TiNiGe (titanium nickel germanide) in Pnma, no. 62, (010) surface plane, 7.4 Å thick film by PBEsol => computed band gap 0.00 eV
K2PtF6 (potassium platinum fluoride) in P-3m1, no. 164, (10-10) surface plane, 5.1 Å thick film by HSE06@PBE => computed band gap 4.56 eV
wurtzite HgS in P63mc, (10-10) surface, 14.4 Å film by HSE06 => computed band gap 0.95 eV [expt.: bulk HgS (phase not stated): band gap = 2.0 eV (pigment vermilion)]
M'-YTaO4 in P2/c, (010) surface, 5.5 Å film by PBE => computed band gap 4.67 eV [expt.: bulk YTaO4 (P2/c): band gap = 5.1 eV (powder, absorption edge and luminescence excitation)]
Ga2Al2Sb3As in Fmm2, no. 42 by PBE => computed band gap 0.28 eV
Hg2Zn3S5 (mercury zinc sulfide) in R3m, no. 160 by LDA => computed band gap 0.19 eV
InGa2N3 (indium gallium nitride) in Cmc21, no. 36, (100) surface plane, 9.9 Å thick film by HSE06@PBE => computed band gap 2.33 eV
BeZn2F6 (beryllium zinc fluoride) in C222, no. 21 by GLLB-SC => computed band gap 9.41 eV
Pt-Ni-Zn compound PtNiZn2, slab cut parallel to the (110) plane, ~9 Å thick ({101} of the parent tetragonal lattice), outermost Ni replaced by Cu by RPBE (remark: doubtful) => computed band gap 0.00 eV
LuF3 (lutetium fluoride) in P-3m1, no. 164, (10-10) surface plane, 9.9 Å thick film by HSE06@PBE => computed band gap 9.52 eV
BaMgGe (barium magnesium germanide) in P4/nmm, no. 129, (100) surface plane, 6.9 Å thick film by PBEsol => computed band gap 0.00 eV
ZnSiN2 in R3m, (11-20) surface, 6.1 Å film by HSE06@PBE => computed band gap 2.71 eV
Fe-Co-Ni compound Fe5Co4Ni in P4/mmm, no. 123, (110) surface plane, 5.9 Å thick film by r2SCAN => computed band gap 0.00 eV
FeB-type HfSi in Pnma, no. 62 by r2SCAN+rVV10 => computed band gap 0.00 eV
Al6PAs2Sb3 in Pm, no. 6 by HSE06 => computed band gap 1.32 eV
HfTiCSi in Pmc21, no. 26 by PBE => computed band gap 0.00 eV